Q: What does RS-DDH give for Cs4SSe in R-3m?
A: The calculated lowest direct bandgap is 3.853 eV.

Q: What does B1WC give for AsAt3 in R-3 (at 3 GPa)?
A: The calculated lowest direct bandgap is 2.121 eV.

Task: estimate the hybrid DFT (HSE06) result for Ge3Si in No. 115.
Answer: calculated lowest direct bandgap 1.249 eV

Q: What does hybrid DFT (HSE06) give for Cs2RbPF6 in Fm-3m (on the lattice of Cs2RbAsF6)?
A: The calculated lowest direct bandgap is 5.131 eV.

Task: estimate the HSE06@PBE result for Ca2PI in No. 166.
Answer: calculated lowest direct bandgap 2.775 eV

Q: What does M06-HF give for AgBS2 in No. 122 (-3% biaxial strain in the (001) plane)?
A: The calculated lowest direct bandgap is 7.969 eV.

Task: estimate the r2SCANh result for MgHgSi2P4 in No. 82.
Answer: calculated lowest direct bandgap 2.300 eV

Task: estimate the DD-PBE0 result for Li2Al2Se3Te in No. 5.
Answer: calculated lowest direct bandgap 3.929 eV

Task: estimate the v2-sregTM result for PbSi4C5 in No. 82.
Answer: calculated lowest direct bandgap 2.467 eV

Q: What does hybrid DFT (HSE06) give for chalcopyrite zinc germanium arsenide in No. 122 (+3.6% biaxial strain in the (110) plane)?
A: The calculated lowest direct bandgap is 0.451 eV, the E(ε) − E(0) is 26.22 meV atom⁻¹ and the average of the two in-plane principal stresses (tension taken as positive) is 4.884 GPa.
Experimentally, unstrained ZnGeAs2 (I-42d) has a band gap of 1.15 eV.

Q: What does sX-LDA give for GaAlN2 in No. 129 (+1.6% biaxial strain in the (001) plane, other dimensions held)?
A: The calculated lowest direct bandgap is 2.850 eV.

Task: estimate the hybrid DFT (HSE06) result for cuprite (cuprous oxide) (+2% biaxial strain in the (110) plane).
Answer: calculated lowest direct bandgap 1.964 eV
Experimentally, unstrained Cu2O (cuprite, Pn-3m) has a band gap of 2.1 eV.

Task: estimate the hybrid DFT (HSE06) result for Ba2Ag5SbSe5S in Cm.
Answer: calculated lowest direct bandgap 1.623 eV and harmonic mean of the directional hole effective masses 0.793 m_e

Q: What does HISS give for Sc5C3N in No. 186?
A: The calculated lowest direct bandgap is 0.837 eV.

Task: estimate the DFT (r2SCAN) result for Mg2AsI in No. 160.
Answer: calculated lowest direct bandgap 1.931 eV

Task: estimate the sX-LDA result for ZrSn2S5Se in No. 156.
Answer: calculated lowest direct bandgap 1.649 eV and harmonic mean of the directional hole effective masses 0.638 m_e

Q: What does DFT (LDA) give for SnSb2Te4 in No. 166 (-2.4% biaxial strain in the (0001) plane)?
A: The calculated lowest direct bandgap is 0.322 eV.

Q: What does DD-RSH-CAM give for Ga3AlP2As2 in No. 42 (+5.4% shear strain between [010] and [001])?
A: The calculated lowest direct bandgap is 1.879 eV.

Task: estimate the hybrid DFT (HSE06) result for InAlS3 in No. 161 (-3% uniaxial strain along [0001]).
Answer: calculated lowest direct bandgap 2.868 eV

Task: estimate the DFT (r2SCAN) result for B2NP in R3m (-0.75% biaxial strain in the (0001) plane).
Answer: calculated lowest direct bandgap 1.526 eV

Task: estimate the rev-vdW-DF2 result for SiP in R-3m (at 1.5 GPa) (remark: doubtful: the gap is so narrow that the bands may be crossed or inverted).
Answer: calculated lowest direct bandgap 1.776 eV
As measured, SiP (Cmc21) at ambient pressure has a band gap of 1.71 eV.

Q: What does DFT (LDA) give for SnPS3 in No. 148?
A: The calculated lowest direct bandgap is 1.389 eV.

Task: estimate the PBEsol+D3 result for monoclinic Cu2GeS3 in Cc (+1.5% biaxial strain in the (001) plane) (remark: doubtful: the gap is so narrow that the bands may be crossed or inverted).
Answer: calculated lowest direct bandgap 0.047 eV
In experiments on unstrained Cu2GeS3 (Cc), the band gap is 1.59 eV (exciton photoluminescence).

Q: What does hybrid DFT (HSE06) give for SrCu2SiS3Se in No. 1 (+1.6% biaxial strain in the (001) plane, other dimensions held)?
A: The calculated lowest direct bandgap is 2.680 eV.